Within PBE+D3(BJ), HfSnS2Se2 [P3m1] (-3.6% biaxial strain in the (0001) plane) is found to have a volume per atom of 22 Å³ per atom. Zn₂STe [R3m, #160] (ε_biax = +1.6% in the (0001) plane, all other strains zero) was studied in PBEsol (remark: doubtful: the gap is so narrow that the bands may be inverted), where its directionally averaged hole effective mass (harmonic mean) equals 0.181 m₀. Within PBEsol, Nb2O5 [P2/m] (-1% uniaxial strain along [010]) is found to have a directionally averaged hole effective mass (harmonic mean) of 1.854 m₀, a strain energy of 1.846 meV per atom and a uniaxial stress (+ tensile, − compressive) of -3.994 GPa. Within PBEsol, TiSi₂O₆ [C222, #21] is found to have an E_f of -2.9 eV per atom. cubic barium zirconate [Pm3̄m, #221] (biaxial ε_∥ = +1.5%, (001) plane) was studied in PBE, where its D_calc equals 5.910 g/cm^3, its mean nearest-neighbour distance equals 2.302 Å, its minimum first-shell distance around Zr equals 2.101 Å, its distance from zirconium to the furthest atom in its first coordination sphere equals 2.150 Å and its out-of-plane strain normal to (001) equals -0.780 %. Experiment gives unstrained BaZrO3 (cubic perovskite, Pm-3m) a density of 6.24 g/cm³. Ti3MoAl8 [Imm2] (-3% biaxial strain in the (001) plane) was studied in PBEsol, where its distance from titanium to the furthest atom in its first coordination sphere equals 3.114 Å and its out-of-plane strain normal to (001) equals 2.236 %. Within PBEsol, rock-salt NaF [Fm-3m] is found to have a ⟨ε_∞⟩ of 1.895, a n_∞ (orientational average) of 1.377 and a birefringence (n_e − n_o) of 0.000. Experiment gives it an electronic permittivity of 1.74 and a refractive index of 1.319 (at 1480 nm). Mg₂SSe [P3m1, #156] (uniaxially strained by +2% along [0001]) was studied in PBE0@PBE, where its theoretical direct gap E_g,dir equals 4.393 eV.